DFT results

La2Sc2Si2O in I4/mmm by Meep, on r²SCAN -> dense-line contrast of the mask 94.1 %, best focus (BF) difference between two pitches on the photomask 7.7 nm
YS2 in C2/m by HSE -> κ_ph(300 K) along a from HSE06 Boltzmann transport calculations 9.33 W m⁻¹ K⁻¹, HSE06 phonon thermal conductivity in the b direction at 300 K from Boltzmann transport theory 7.47 W m⁻¹ K⁻¹, κ_L,c (300 K, BTE, HSE06) 8.00 W m⁻¹ K⁻¹, Λ_50 at 300 K (phonon BTE, HSE06) 34.9 nm, orientation-averaged phonon thermal conductivity at 300 K excluding phonon-isotope scattering (BTE with the HSE06 hybrid functional) 8.28 W m⁻¹ K⁻¹, four-phonon scattering fraction for heat-carrying phonons at 300 K (BTE, HSE06) 4.0 %
NdVO3 in P2_1/m by r²SCAN+U -> shear modulus G 86 GPa, tensile modulus 223 GPa
Sr4In2N in I4_1/amd by r²SCAN -> atomic volume 30.1 Å³ per atom
Ba2CuZn in P63/mmc by rev-vdW-DF2 -> enthalpy of formation -0.16 eV/atom
Sr2PrInSe5 in Cmc2_1 by HSE06 with spin-orbit coupling where it matters, averaged at 300 K (remark: without spin-orbit coupling) -> direction-averaged hole mass from HSE06 1.66 m₀
CuMgVO4 in Cmcm by Boltzmann equation in r²SCAN -> average frequency-normalised phonon linewidth at 300 K (Boltzmann transport, r2SCAN) 13.05 %
Hf4CO in P2_1/c by r²SCAN+rVV10 -> second-highest principal plasma energy divided by the highest 0.68, solar absorptance of a flat surface 49 %, T_vis (daylight, 10 nm thick film) 35 %, LSPR quality factor −ε′/ε″ (λ = 633 nm) 0.00, R(633 nm) 47 %, ΔR between polarizations at 633 nm 9 points
Zn4O3S in I-42m by an optimally tuned hybrid (PBE-based, with a spin-orbit correction) -> calculated E_g^dir − E_g (optimally tuned hybrid) 0.00 eV
ZnF2 in Pbcn by r²SCAN -> net spin moment 0.00 μB per atom
Y3Pd6Zn2 in Im-3m by r²SCAN -> second-highest principal plasma energy divided by the highest 1, solar absorptance of a flat surface 43 %, T_vis (daylight, 200 nm thick film) 0.00 %, LSPR quality factor −ε′/ε″ (λ = 555 nm) 0.08, R(555 nm) 54 %, ΔR between polarizations at 555 nm 0 points
PtS in P4_2/m by r²SCAN -> net spin moment 0.00 μB per atom
BaCo2P2 in I4/mmm by r²SCAN+rVV10 -> density 5.98 g cm⁻³, E_compound − E_competing phases -96 meV per atom, crystal binding energy relative to isolated atoms 4.73 eV/atom, density of states at the Fermi level 0.48 per eV per atom
Y4Bi3Te in I4/mmm by GGA-PBEsol -> atomic volume 29.8 Å³ per atom
MnCoAl2 in P4/mmm, (102) surface plane by r²SCAN -> γ_surf 1.94 J m⁻²
Na2Zn2O3 in P2_1/c by r²SCAN -> atomic volume 12.7 Å³ per atom; vs lab value: volume 12.91 Å³/atom (diffraction)